compound; symmetry; system; theory; remark; highest Γ-point phonon frequency [cm^-1]; expt.
PtTe2; P-3m1; -2.4% biaxial strain in the (0001) plane, other dimensions held; SevenNet-0 (machine-learned potential); without LO-TO splitting; 116; -
Sr₂MgSb₂; #36; [001] axis strained uniaxially by -0.8%; HSE; without LO-TO splitting; 253; -
Cu2CdGeS4; I-4; on the lattice of Cu2ZnGeS4; GGA-PBEsol; without LO-TO splitting; 388; unstrained Cu2CdGeS4 (Pmn21): highest zone-centre phonon = 388 cm⁻¹ (powder, 295 K, micro-Raman)
B1 CrC; -; biaxial ε∥ = -1.6%, (110) plane; r²SCAN; without LO-TO splitting; 491; -
L12 TaIr3; Pm-3m; at 2 GPa; DFT-LDA; without LO-TO splitting; 183; -
V3Zn; Pm-3n; -; r²SCAN; without LO-TO splitting; 269; -
Cd2HgSTe2; I-4m2; -; DFT-LDA; without LO-TO splitting; 258; -
RbInC₂O₆; #148; -; r²SCAN+D3(BJ); without LO-TO splitting; 1418; -
BaCa₃Zn₄Ge₄; #12; [001] axis strained uniaxially by -1.6%; r²SCAN; without LO-TO splitting; 244; -
Mg₂Al₂Te₄Se; #164; [11̄00] axis strained uniaxially by -1%; PET-OMAD-S+D3(BJ) (machine-learned potential); without LO-TO splitting; 418; -
MgZn₂PBr₃; #6; lattice parameters set to CdZn₂PBr₃ values; r²SCAN; without LO-TO splitting; 396; -
Ti₄P₅; #87; -; HSE; without LO-TO splitting; 379; -
2H-NbS2; P63/mmc; +2.4% biaxial strain in the (0001) plane, other dimensions held; rVV10; without LO-TO splitting; 362; unstrained NbS2 (3-layer polytype, R3m): highest zone-centre phonon = 450 cm⁻¹ (Raman spectroscopy)
Mg2ZnTe3; Cc; -; r²SCAN; without LO-TO splitting; 266; -
TaVPd2Al2; P-4m2; -; MACE-MPA-0 (machine-learned potential); without LO-TO splitting; 273; -
MgZr₂Rh; #99; [110] axis strained uniaxially by +0.5%; HSE; without LO-TO splitting; 285; -
CsCuCdTe₂; #67; -; r²SCAN; without LO-TO splitting; 266; -
Hf₂GaN; #166; -; GGA-PBEsol; without LO-TO splitting; 544; -
In₂Al₃P₅; #119; under 3 GPa; GGA-PBEsol; without LO-TO splitting; 456; -
CaHfNb2B8; Immm; -; GGA-PBEsol; without LO-TO splitting; 808; -
Lu₂CrO₆; #121; +1.5% shear, axes [110] and [001]; r²SCAN; without LO-TO splitting; 981; -
Ta3Tl; P4/mmm; -; HSE; without LO-TO splitting; 186; -
Mg₃HgS₄; #215; under 1 GPa; GGA-PBEsol; without LO-TO splitting; 355; -
AlP; #136; [001] axis strained uniaxially by +3%; r²SCAN; without LO-TO splitting; 455; -
CuHf₂P₃; #115; -; PET-OMat-S (machine-learned potential); without LO-TO splitting; 305; -
InAl2B2N5; Imm2; -1.5% uniaxial strain along [001]; GGA-PBEsol; without LO-TO splitting; 938; -
Lu₂SbTe; #160; -; GGA-PBEsol; without LO-TO splitting; 164; -
HgHfF₆; #225; -; r²SCAN; without LO-TO splitting; 663; -
ZrCu₂Pb₂; #139; lattice parameters set to ZrCu₂Ge₂ values; MACE-MPA-0 (machine-learned potential); without LO-TO splitting; 304; -
CaF₂; #62; -; r²SCAN; without LO-TO splitting; 428; CaF2 (fluorite, Fm-3m): highest zone-centre phonon = 320 cm⁻¹ (Raman spectroscopy)
Hg₂Zn₃Se₄Te; #160; under 8 GPa; Stillinger-Weber (force field); without LO-TO splitting; 348; -
CuNi₃In₄; #229; -; HSE; without LO-TO splitting; 196; -